DFT results

DFT-r2SCAN predicts that Cu₆FeSe₈Ti (space group P4̄2m, no. 111) has a mean net atomic charge of Cu from Bader analysis of 0.42 e, a mean net atomic charge of Fe from Bader analysis of 0.87 e, a mean net atomic charge of Ti from Bader analysis of 1.58 e and a mean net atomic charge of Se from Bader analysis of -0.62 e.
DFT-r2SCAN gives CeCrS₃ (space group Pnma, no. 62) a ⟨V_Bader⟩(Ce) of 19.0 Å^3, a ⟨V_Bader⟩(Cr) of 9.8 Å^3 and a ⟨V_Bader⟩(S) of 22.8 Å^3.
DFT-r2SCAN gives PdPt2AgB (space group P4/mmm) (remark: metallic, and in good metals electrons carry most of the heat) a ratio of bulk modulus to shear modulus of 3.66, a longitudinal speed of sound of 4.27 km/s, a S-wave velocity VS of 1.91 km/s, a mean sound speed of 2.16 km/s, a TD of 263 K and a κL,min of 0.75 W/(m K).
DFT-r2SCAN gives Al₃Ca₂GaPd₄ (space group P4̄m2, no. 115) an absorption cross section per particle volume (C_abs/V) for a small sphere immersed in water, 400 to 700 nm of 35 μm²/μm³ and an absorption cross section per particle volume (C_abs/V) for a small sphere immersed in water, 700 to 1350 nm of 3.1 μm²/μm³.
DFT-r2SCAN gives AlCaGe₂Sr₂ (space group Ibam, no. 72) a g(EF) of 0.37 per eV per atom.
DFT-r2SCAN gives F₂Pd (space group P2₁/c, no. 14) a magnetic moment of 0.00 μ_B/atom.
DFT-r2SCAN gives CsZn4P3 (space group P4/mmm) an energy offset between the first and second valence bands of 0.00 eV.
r2SCAN+rVV10 predicts that La4AuSe2S (space group P2/m) has a NN La–S separation of 2.97 Å, a NN La–Au separation of 3.01 Å and a NN La–Se separation of 3.03 Å.
r2SCAN+rVV10 gives BiLaS (space group I4/mmm, no. 139) a reflectance (λ = 450 nm) of 33 %, a reflectance (λ = 550 nm) of 46 %, a reflectance (λ = 633 nm) of 44 % and a reflectance (λ = 650 nm) of 47 %.
r2SCAN+rVV10 predicts that Ba₃O₇Sn₂ (space group Cmmm, no. 65) has a NN Sn–O separation of 2.03 Å and a NN Ba–O separation of 2.81 Å.
DFT-r2SCAN gives BO₄ScSr (space group Pnma, no. 62) a ⟨V_Bader⟩(Sr) of 16.1 Å^3, a ⟨V_Bader⟩(Sc) of 8.7 Å^3, a ⟨V_Bader⟩(B) of 1.6 Å^3 and a ⟨V_Bader⟩(O) of 15.3 Å^3.
DFT-r2SCAN predicts that BaCrCuS₃ (space group Cmcm, no. 63) has a Curie temp. of 96 K, a mean-field transition temperature TMF of 162 K, a Weiss temperature of 162 K, a spin-wave bandwidth of 55 meV, a magnon stiffness of 72 meV Å² and an exchange stiffness of 0.71 pJ/m.
DFT-r2SCAN gives VRh2Zn (space group Pmmm) a compression modulus of 216 GPa.
DFT-r2SCAN gives BiLiO₇P₂ (space group P2₁, no. 4) a ⟨V_Bader⟩(Li) of 3.3 Å^3, a ⟨V_Bader⟩(Bi) of 18.0 Å^3, a ⟨V_Bader⟩(P) of 2.9 Å^3 and a ⟨V_Bader⟩(O) of 16.6 Å^3.
DFT-r2SCAN gives Cu₂O₂Sr (space group I4₁/amd, no. 141) a ⟨V_Bader⟩(Sr) of 16.8 Å^3, a ⟨V_Bader⟩(Cu) of 14.8 Å^3 and a ⟨V_Bader⟩(O) of 13.3 Å^3.
DFT-r2SCAN predicts that In₂K₂O₆Pt (space group C2/m, no. 12) has an EFG tensor eigenvalue Vzz for K of -4.18 ×10²¹ V/m², an electric field gradient asymmetry η at the potassium nucleus of 0.03, a K quadrupolar coupling constant CQ (absolute value) of 6.10 MHz, a highest zero-field quadrupole resonance frequency of the K nuclei of 3.05 MHz, an EFG tensor eigenvalue Vzz for In of 9.63 ×10²¹ V/m² and an electric field gradient asymmetry η at the indium nucleus of 0.04.
Experimentally, In2Li3 (R-3m) has a volume of 19.18 Å³/atom (diffraction). DFT-r2SCAN gives In₂Li₃ (space group R3̄m, no. 166) a cell volume per atom of 18.9 Å³/atom.
r2SCAN+rVV10 gives Al2TeS2 (space group I41md) a compression modulus of 33 GPa.
DFT-r2SCAN gives Ba8Au2In3 (space group Cmmm) a bare intraband plasma frequency ħω_p of 2.08 eV, a minimum principal-axis bare plasma energy ħω_p,min of 1.90 eV, an energy of the lowest plasmon mode of 7.84 eV, a −ε1/ε2 at 633 nm of 0.28, a percentage of solar radiation absorbed by an opaque slab of 46 % and a visible light transmittance of a 10 nm film of 39 %.
r2SCAN+rVV10 gives Sr2MgBi2 (space group Cmc21) an elastic stiffness constant C11 of 75.2 GPa, an elastic stiffness constant C12 of 24.7 GPa, an elastic stiffness constant C13 of 22.8 GPa, an elastic stiffness constant C22 of 56.1 GPa, an elastic stiffness constant C23 of 21.4 GPa and an elastic stiffness constant C33 of 31.5 GPa.
DFT-r2SCAN predicts that CaLa₂MgNi (space group P4/mmm, no. 123) has a plasma frequency of 3.34 eV, an rms Fermi velocity ⟨v_F²⟩^(1/2) of 3.67 ×10⁵ m/s, a ρλ of 17.5 ×10⁻¹⁶ Ω m², a minimum unscreened plasma frequency of 2.93 eV, a max. plasma freq. of 3.53 eV and a product of resistivity and electron mean free path along the most favourable axis of 16.6 ×10⁻¹⁶ Ω m².
DFT-r2SCAN predicts that AgHf₃Ru₂ (space group P4/mmm, no. 123) has an imaginary part of the dielectric constant due to interband transitions at 0.5 eV of 31, an imaginary part of the dielectric constant due to interband transitions at 0.75 eV of 26, an imaginary part of the dielectric constant due to interband transitions at 1 eV of 35, an imaginary part of the dielectric constant due to interband transitions at 1.25 eV of 32, an imaginary part of the dielectric constant due to interband transitions at 1.5 eV of 24 and an imaginary part of the dielectric constant due to interband transitions at 2 eV of 19.
r2SCAN+rVV10 gives Bi₄Rh (space group P4/nbm, no. 125) a g(EF) of 0.55 per eV per atom.
DFT-r2SCAN predicts that CaCuGe₂Zn (space group I4̄m2, no. 119) has a ⟨V_Bader⟩(Ca) of 13.8 Å^3, a ⟨V_Bader⟩(Cu) of 15.7 Å^3, a ⟨V_Bader⟩(Zn) of 15.2 Å^3 and a ⟨V_Bader⟩(Ge) of 22.6 Å^3.